Simulation summary

Boltzmann equation in r2SCAN+rVV10 predicts that ZnBe₂Te₃ (#119) (temperature: 300) has an average κ_lat (r2SCAN+vdW, 300 K) of 21.4 W/m·K, a lattice thermal conductivity along the least conductive direction at 300 K (BTE, r2SCAN) of 15.20 W/m·K, a κph anisotropy ratio (max/min, 300 K, r2SCAN-BTE) of 1.62, a mean relative spectral width of the phonon modes at 300 K from Boltzmann transport theory at the r²SCAN level of 0.52 % and a Wigner coherence term as a fraction of the total lattice thermal conductivity at 300 K (r2SCAN, Boltzmann transport) of 0.31 %. Boltzmann equation in r2SCAN+rVV10 gives Be₃GeP₂Te₂ (#115) (temperature: 300) an average κ_lat (r2SCAN+vdW, 300 K) of 51.8 W/m·K, a lattice thermal conductivity along the least conductive direction at 300 K (BTE, r2SCAN) of 29.34 W/m·K, a κph anisotropy ratio (max/min, 300 K, r2SCAN-BTE) of 2.15, a mean relative spectral width of the phonon modes at 300 K from Boltzmann transport theory at the r²SCAN level of 0.23 % and a Wigner coherence term as a fraction of the total lattice thermal conductivity at 300 K (r2SCAN, Boltzmann transport) of 0.14 %. Boltzmann equation in r2SCAN+rVV10 predicts that CsSbTe₂Se₂ (#2) (temperature: 300) has an average κ_lat (r2SCAN+vdW, 300 K) of 0.47 W/m·K, a lattice thermal conductivity along the least conductive direction at 300 K (BTE, r2SCAN) of 0.38 W/m·K, a κph anisotropy ratio (max/min, 300 K, r2SCAN-BTE) of 1.56, a mean relative spectral width of the phonon modes at 300 K from Boltzmann transport theory at the r²SCAN level of 5.29 % and a Wigner coherence term as a fraction of the total lattice thermal conductivity at 300 K (r2SCAN, Boltzmann transport) of 26.88 %. Boltzmann equation in r2SCAN+rVV10 predicts that cadmium diphosphide (CdP₂) (#98) (temperature: 300) has an average κ_lat (r2SCAN+vdW, 300 K) of 5.5 W/m·K, a lattice thermal conductivity along the least conductive direction at 300 K (BTE, r2SCAN) of 4.55 W/m·K, a κph anisotropy ratio (max/min, 300 K, r2SCAN-BTE) of 1.65, a mean relative spectral width of the phonon modes at 300 K from Boltzmann transport theory at the r²SCAN level of 1.50 % and a Wigner coherence term as a fraction of the total lattice thermal conductivity at 300 K (r2SCAN, Boltzmann transport) of 1.00 %. As measured, CdP2 (P43212) has a thermal conductivity of 15 W/(m K) (single crystal, 300 K).